Computed values

the study of doping limits (r2SCAN, against HSE06's band edges) run on ZrTi2O6 (P1, No. 1) finished: EF − EV at the p-type doping limit = 1.88 eV
a learned potential, on slabs that it relaxed and DFT didn't run on monoclinic yttrium oxide (C2/m, No. 12) finished: Wulff-averaged surface energy from slabs optimized by a machine learning interatomic potential without DFT relaxation = 1.24 J m-2, surface area share of the dominant form in the equilibrium morphology (slabs relaxed by ML potential, not DFT) = 26 %, equilibrium morphology flatness from MLFF-optimised slabs without DFT re-optimisation = 1.26, Wulff shape elongation (MLIP-relaxed slabs, no DFT relaxation) = 1.037, ECS sphericity from MLFF-relaxed slabs without DFT relaxation = 0.88
HSE06+D3 run on Bi3InS6 (P21/m) finished: E_f = -0.47 eV per atom
HSE06 run on Ca4TiN4 (P-1, No. 2) finished: calculated minimum direct band gap = 2.63 eV
evGW0 from r2SCAN run on HgCd4Te5 (R3m, No. 160) finished: minimum direct band gap (evGW0) = 1.16 eV; vs measured: HgCd4Te5 (alloy, F-43m): band gap 1.05 eV (300 K, optical transmission)
r2SCANh run on CaHfN2 (R-3m) finished: calculated minimum direct band gap = 2.30 eV, calculated band gap with SOC = 1.42 eV, density = 7.89 g/cm³, formation energy with respect to competing phases = -188 meV per atom
r2SCAN run on Tb5Pd2Bi (I4/mcm) finished: lowest antisite pair formation energy = 1.13 eV
HSE06 with spin-orbit coupling where it matters, over all directions run on huntite-type terbium gallium borate (remark: without spin-orbit coupling) finished: CBM effective mass = 0.56 m_0
r2SCAN run on monoclinic gallium(III) sulfide (Cc, No. 9), Na interstitial defect (Na_i) finished: change in cell volume induced by one extra sodium atom = 43.5 Å³, net spin moment change of the simulation cell after inserting one sodium atom = 0.00 Bohr magnetons
r2SCAN run on SrAgHg (Pnma, No. 62) finished: E_f = -0.43 eV per atom
r2SCAN+rVV10 run on YSb3Te6 (P21/m) finished: density = 6.05 g/cm³, formation energy with respect to competing phases = 32 meV per atom, E_coh per atom = 3.24 eV per atom
r2SCAN run on Ag7Cr8Hf8SnS32 (Fmm2) finished: E_f = -1.17 eV per atom
r2SCAN+rVV10 run on Cu2BeGeTe4 (I-42m, No. 121), (111) slab finished: E_surf = 0.53 J m-2
HSE06 run on gadolinium chloride (C2/m, No. 12) finished: calculated bandgap = 5.89 eV
HSE06 (on a learned potential's structures, which DFT didn't relax again where its forces were small, with any size correction from that potential's own relaxations, and in HSE06's lattice) run on BaV4O8 (C2/m, No. 12) finished: HSE06-calculated migration energy Em of Cu_i along the easiest route = 0.908 eV
r2SCAN run on Y16Hf8ON23 (Immm, No. 71), non-spin-polarized finished: E_f = -2.00 eV per atom
r2SCAN run on K3O(NO2) (I4cm, No. 108) finished: density = 2.24 g/cm³, formation energy with respect to competing phases = 22 meV per atom, E_coh per atom = 3.34 eV per atom
r2SCAN run on lead hexafluorozirconate (C2/m, No. 12), (021) slab finished: E_vac − E_VBM = 8.46 eV
r2SCAN run on ZrVSi (P4/nmm, No. 129) (remark: the magnetic order is undecided) finished: largest atomic magnetic moment = 0.32 Bohr magnetons, volume magnetization μ0M = 0.00 T, absolute spin polarisation at the Fermi level = 0.00 %, lowest energy among non-FM spin configurations, referenced to FM = 0.0 meV per magnetic atom
r2SCAN+rVV10 run on PbBiO2Cl (Cmcm) finished: V/N = 19.3 Å³ per atom; vs measured: volume 19.49 Å³/atom (diffraction)
r2SCAN run on Sr3Ga3Ge2NbO14 (P321, No. 150) finished: V/N = 13.6 Å³ per atom
evGW0 from r2SCAN run on BaAgSF (P4/nmm, No. 129) finished: minimum direct band gap (evGW0) = 3.03 eV
r2SCAN+rVV10 run on chalcopyrite copper aluminum disulfide (I-42d, No. 122) finished: magnetic moment per atom = 0.00 μB per atom
RPBE run on Cd2InBi5 (C2/m, No. 12), (110) slab finished: E_surf = 0.04 J m-2